1. VBr3 (R-3, #148): r2SCAN+rVV10 E_f -1.16 eV per atom; vs observed: formation enthalpy = -447.9 kJ/mol, or -1.161 eV/atom (298 K)
2. NbIn31Te16Se32(20-1) slab (Cm, #8): r2SCAN+rVV10 surface energy per unit area 0.47 J m⁻²
3. Zr2PSe2 (R-3m, #166): r2SCAN+rVV10 magnetic moment per atom 0.00 μB per atom
4. HfSb2 (C2/m, #12): r²SCAN cell volume per atom 25.0 Å³ per atom; vs observed: HfSb2 (Pnnm): volume = 24.00 Å³/atom (diffraction)
5. Ga2InN3 (P63mc, #186), neutral Ga vacancy defect, gallium-rich environment: r²SCAN energy of formation 6.03 eV
6. Nb3AlC (Cmcm), dilute Rh solute: r²SCAN solution enthalpy ΔH_sol of rhodium -0.06 eV, dissolution energy of rhodium at saturation 1.58 eV, volume change per Rh solute atom -0.4 Å³
7. Ru2CrGe (Fm-3m), (331) surface: r²SCAN surface energy per unit area 2.73 J m⁻²
8. ZnMg2S3(13-3) slab (Cc, #9): r2SCAN+rVV10 surface energy per unit area 0.74 J m⁻²
9. MnBO3 (C2/c): HSE06 E_f -2.20 eV per atom
10. GaCu2Sr(0001) slab (R-3m, #166): PBEsol work function φ 2.36 eV
11. Cu4Hf3Si2 (P-62m, #189), He at an interstitial site: r²SCAN single-atom helium binding energy in the host -3.59 eV, volume change on inserting one He atom 6.7 Å³, change in total magnetization of the cell upon insertion of one He atom 0.00 μB
12. InPd4Mn2Sb(01-15) slab (R-3m, #166): r²SCAN surface energy per unit area 1.15 J m⁻²
13. ordered Mg0.25Hg0.75S (P-43m, #215): DD-r2SCANH with spin-orbit coupling DD-r²SCANH Eg(min. direct) − Eg(fundamental) 0.00 eV
14. Sn3AuRb(105) slab (I4mm, #107): r²SCAN surface energy per unit area 0.44 J m⁻²
15. X2-Y2SiO5: r²SCAN self-trapped hole (STH) level above Ev 2.52 eV, self-trapping energy of the hole polaron 0.978 eV
16. AlNi6Co(112) slab (P4/mmm, #123): r²SCAN work function φ 4.90 eV